Simulation summary

| Compound | Space group | Case | experiment | Functional | Remark | Result |
|---|---|---|---|---|---|---|
| CdS | #186 | on the lattice of CdSe | CdS (F-43m): highest zone-centre phonon = 246 cm⁻¹ (film, 4.1 nm, 100 K, in situ resonant Raman) | DFT-PBE | without LO-TO splitting | top optical phonon 231 cm-1 |
| TiSn3S7Se | P3m1 | -1.5% uniaxial strain along [11-20] | - | rev-vdW-DF2 | - | energy relative to the unstrained cell 1.791 meV/atom; uniaxial stress, positive in tension -1.745 GPa |
| 6H-SiC | P63mc | +1.5% biaxial strain in the (0001) plane | unstrained SiC (cubic, F-43m): smallest direct gap = 6.0 eV (300 K) | GW (G0W0 from PBE) | - | calculated smallest direct gap 4.041 eV |
| Li2TaNbO6 | #12 | - | - | DFT-PBE | doubtful: it includes the strain energy of another functional's geometry | energy relative to the C2 order -0.592 meV/atom |